Computed values

When In2GeS5 (P1) is calculated with DFT (PBEsol), the V/N is 27.3 Å³ per atom.
When Au2CdGeSe3Te (Cm) is calculated with SOGGA, the V/N is 25.9 Å³ per atom.
We ran optPBE-vdW on ScMnGe (P4/nmm) and found that its V/N is 16.8 Å³ per atom.
We ran SevenNet-0 (machine-learned potential) on Ni2AuSn (Amm2) (remark: doubtful: it relaxed to a cell whose proportions differ from the given one's by over 8%) and found that its V/N is 15.5 Å³ per atom.
When Ti2MoC2 (P-6m2) is calculated with r2SCAN meta-GGA, the V/N is 12.2 Å³ per atom.
When HfRh2P2 (P-3m1) is calculated with r2SCAN meta-GGA, the V/N is 15.5 Å³ per atom.
When La3TiSb5 (P63/mcm) is calculated with PET-OMat-S (machine-learned potential), the V/N is 27.9 Å³ per atom.
When MnPd2PtNi4 (P4/mmm) is calculated with r2SCAN meta-GGA, the V/N is 12.8 Å³ per atom.
When MoSSe (P3m1) is calculated with r2SCAN+D3(BJ), the V/N is 19.1 Å³ per atom.
When PdNi3Au3In5 (P3m1) is calculated with DFT (PBEsol), the V/N is 18.7 Å³ per atom.
When Cu7Sn (Fm-3m) is calculated with GFN1-xTB (tight binding), the V/N is 14.0 Å³ per atom.
When C16H4F6As2S2 (P-1) is calculated with rVV10, the V/N is 12.6 Å³ per atom.
When W2MoCo (R-3m) is calculated with DFT (PBEsol), the V/N is 14.5 Å³ per atom.
We ran DFT (PBEsol) on Hg3Zn2Te5 (R-3m) and found that its V/N is 25.4 Å³ per atom.
When BeZnSeTe (Pmm2) (biaxially strained by -2% in the (010) plane) is calculated with MACE-MPA-0 (machine-learned potential), the V/N is 22.6 Å³ per atom.
When HfZr4C4O (I4/mmm) is calculated with N12, the V/N is 12.3 Å³ per atom.
As measured, C26H12F2N2O4 (P21/c) at ambient pressure has a volume of 10.64 Å³/atom (295 K, diffraction). When C26H12F2N2O4 (P21/c) (external pressure of 1 GPa) is calculated with r2SCAN+D3(BJ), the V/N is 9.4 Å³ per atom.
We ran SevenNet-0 (machine-learned potential) on CsAu2Br3 (Cmcm) (remark: doubtful: it relaxed to a cell whose proportions differ from the given one's by over 8%) and found that its V/N is 38.3 Å³ per atom.
We ran r2SCAN meta-GGA on PbHg4Se5 (I-4m2) and found that its V/N is 31.5 Å³ per atom.
We ran DFT-LDA on SrZrN2 (R-3m) and found that its V/N is 14.0 Å³ per atom.
When Sn6Pb2TeSe7 (I4/mmm) is calculated with DFT (PBEsol), the V/N is 27.6 Å³ per atom.
We ran DFT (PBEsol) on CoAuInSb (P-1) and found that its V/N is 19.3 Å³ per atom.
We ran r2SCAN meta-GGA on Ba3GeAlSn2 (Imm2) and found that its V/N is 35.1 Å³ per atom.
When Ti4CrC2N3 (I4mm) is calculated with DFT (PBEsol) (remark: not the ground state), the V/N is 9.2 Å³ per atom.
When InGeP (P3m1) is calculated with PBEsol+D3(BJ), the V/N is 23.9 Å³ per atom.
When NaMoIn2F6 (P4/mmm) (33% unlike-species pairs, P4/mmm ordering) is calculated with MACE-MPA-0 (machine-learned potential), the V/N is 17.3 Å³ per atom.
When Sr3Ga2O6 (R-3c) is calculated with HSE06 hybrid DFT, the V/N is 15.7 Å³ per atom.
In experiments on unstrained BaCu2Se2 (Pnma), the volume is 21.78 Å³/atom (diffraction). When orthorhombic BaCu2Se2 (biaxially strained by +3% in the (001) plane) is calculated with BEEF-vdW, the V/N is 23.7 Å³ per atom.
We ran rVV10 on C3H9ClSn (P21/m) and found that its V/N is 11.4 Å³ per atom.
We ran r2SCAN meta-GGA on ZrRh3B (Pm-3m) and found that its V/N is 13.9 Å³ per atom.
We ran PET-OMat-S (machine-learned potential) on La8P3NS3 (R-3m) (biaxially strained by +1% in the (10-10) plane) and found that its V/N is 27.6 Å³ per atom.
We ran DFT (PBEsol) on MoTa2Nb4 (C2/m) (external pressure of 3 GPa) and found that its V/N is 16.9 Å³ per atom.